Within MACE-MPA-0+D3(BJ) (machine-learned potential), Te-I (remark: doubtful: it relaxed to a cell whose proportions differ from the given one's by over 8%) is found to have a volume per atom of 30.8 Å^3/atom. When it is measured, the volume is 34.00 Å³/atom (diffraction). Within GGA-PBE, ordered Sn$_{0.25}$Si$_{0.75}$C (P$\bar{4}$3m) (+1% equibiaxial strain in (111)) is found to have a volume per atom of 12.0 Å^3/atom. Ta$_2$V$_3$MoC$_6$ (P3m1) was studied in r²SCAN, where its volume per atom equals 9.9 Å^3/atom. Ga4As3Sb (Pmm2) was studied in GGA-PBEsol, where its volume per atom equals 24.1 Å^3/atom. Within EAM (force field), L12 PdAu$_3$ (Pm$\bar{3}$m) is found to have a volume per atom of 16.4 Å^3/atom. RuO2 (Fm-3m) (at 6 GPa) was studied in GGA-PBEsol, where its volume per atom equals 8.9 Å^3/atom. Experiment gives RuO2 (P42/mnm) at ambient pressure a volume of 10.46 Å³/atom (diffraction). Within PET-OMAD-S+D3(BJ) (machine-learned potential), Ta$_2$O$_5$ (Pmm2) (+3% equibiaxial strain in (100)) is found to have a volume per atom of 12.9 Å^3/atom. As measured, unstrained Ta2O5 (Pmmm) has a volume of 12.73 Å³/atom (diffraction). Within DFT-LDA, BaPbO3 (Imma) (-0.5% uniaxial strain along [100]) is found to have a volume per atom of 15.4 Å^3/atom. In the lab, unstrained BaPbO3 (Imma) shows a volume of 15.44 Å³/atom (diffraction). Within r²SCAN, Li$_2$Mn$_3$GaO$_8$ (R$\bar{3}$m) is found to have a volume per atom of 9.6 Å^3/atom. Within rev-vdW-DF2, Ge$_2$Ga$_2$Te$_5$ (P$\bar{3}$m1) is found to have a volume per atom of 27.2 Å^3/atom. Within DFT-LDA, Ga$_2$AlN$_3$ (Immm) (under uniaxial strain of -3% in the [100] direction) is found to have a volume per atom of 8.7 Å^3/atom. Within GGA-PBEsol, ordered InSb$_{0.875}$As$_{0.125}$ (R3) is found to have a volume per atom of 30.5 Å^3/atom.